First-principles data

Crystal, Symmetry, Case, Method, Remark, Result, measured
Hf, "Cmcm, #63", "zirconium substitutional, doped with 6.25% zirconium and biaxially strained by +0.75% in the (10-10) plane", DFT-PBEsol, -, N(E) within ~0.4 eV of EF 0.910 states/eV per atom, -
Li2AuAgCd4, "R3m, #160", -, DFT-PBE, -, N(E) within ~0.4 eV of EF 0.311 states/eV per atom, -
Pt10GaAlP2, "Pmmm, #47", "neutral vacant phosphorus site, 28-site supercell", DFT-PBEsol, doubtful, N(E) within ~0.4 eV of EF 0.505 states/eV per atom, -
TaMoS2Se2, "P-6m2, #187", -, vdW-DF-cx, doubtful, N(E) within ~0.4 eV of EF 0.387 states/eV per atom, -
WMoN2, "P3m1, #156", "sulfur at the nitrogen position (site 1 of 8), 4.17% S doping", DFT-PBEsol, -, N(E) within ~0.4 eV of EF 0.407 states/eV per atom, -
Ni4HfZrSi4, Cmmm, -, SCAN, -, N(E) within ~0.4 eV of EF 0.522 states/eV per atom, -
TaMoS3Se, P3m1, "neutral S vacancy (site 2 of 3), 24-atom cell", DFT (r2SCAN), -, N(E) within ~0.4 eV of EF 0.391 states/eV per atom, -
Nb2CN, "Pm, #6", "boron at the carbon position (site 1 of 3), 1 in every 6 substituted", LAK, -, N(E) within ~0.4 eV of EF 0.404 states/eV per atom, -
Fe3AlH, "Pm-3m, #221", -, WC, -, N(E) within ~0.4 eV of EF 0.761 states/eV per atom; spin polarisation near the Fermi level -62.88 %; maximum spin magnetic moment on a single atom 2.091 μ_B, -
hcp Cu, P63/mmc, "Au substituting for Cu, 1 in 36", DFT-PBEsol, -, N(E) within ~0.4 eV of EF 0.303 states/eV per atom, -
RuNiAl2, "P4/mmm, #123", -, DFT (r2SCAN), -, N(E) within ~0.4 eV of EF 0.337 states/eV per atom, -
Sr2RuNbO6, "I4/m, #87", "neutral vacant strontium site, 30-site supercell", DFT-PBE, doubtful, N(E) within ~0.4 eV of EF 0.302 states/eV per atom; spin polarisation near the Fermi level -58.15 %; M_tot per cell 4.999 μ_B, -
HfZrTiN3, P3m1, "O substituting for N (next to 3 Hf and 3 Zr), 1 in 12", SCAN, -, N(E) within ~0.4 eV of EF 0.352 states/eV per atom, -
Cr2Te3, "R-3, #148", -, DFT-PBE, -, N(E) within ~0.4 eV of EF 0.333 states/eV per atom; spin polarisation near the Fermi level 29.62 %; maximum spin magnetic moment on a single atom 3.192 μ_B, "Cr2Te3 (P-31c): ordered moment 2.78 μB (for Cr, the largest of three Cr sites, by neutron scattering, on a single crystal)"
ZrNbN2, "Pmma, #51", "neutral carbon interstitial, 32-site supercell", DFT-PBEsol, -, N(E) within ~0.4 eV of EF 0.361 states/eV per atom, -
TaWMoP3, "P3m1, #156", -, DFT-PBEsol, -, N(E) within ~0.4 eV of EF 0.412 states/eV per atom, -
RuCuAl12, "Amm2, #38", "zinc at the aluminum position (next to 9 Al and 2 Ru), 1 in every 48 substituted", DFT (r2SCAN), -, N(E) within ~0.4 eV of EF 0.378 states/eV per atom, -
InGaSb2, Cm, "neutral In vacancy (10-fold site), 32-atom cell", DFT (r2SCAN), -, N(E) within ~0.4 eV of EF 0.384 states/eV per atom, -
HfTiN2, "P-3m1, #164", -, LAK, -, N(E) within ~0.4 eV of EF 0.352 states/eV per atom, -
Ba2YCu3O8, "P4/mmm, #123", "lanthanum at the barium position, 1 in every 4 substituted", DFT (r2SCAN), -, N(E) within ~0.4 eV of EF 0.339 states/eV per atom, -
SrHfNi2Bi2, "R3m, #160", "aluminum at the nickel position (4-fold site), 25% Al doping", revTPSS, -, N(E) within ~0.4 eV of EF 0.379 states/eV per atom, -
Ti2MoSi6, C222, "V substituting for Mo, 1 in 4", DFT-PBEsol, -, N(E) within ~0.4 eV of EF 0.321 states/eV per atom, -
TiAl3-type TaGa3, -, "aluminum at the gallium position (site 1 of 2), 1 in every 27 substituted", DFT-PBEsol, -, N(E) within ~0.4 eV of EF 0.234 states/eV per atom, -
TiN, "P63/mmc, #194", "neutral vacant nitrogen site, 48-site supercell", DFT (r2SCAN), -, N(E) within ~0.4 eV of EF 0.365 states/eV per atom, -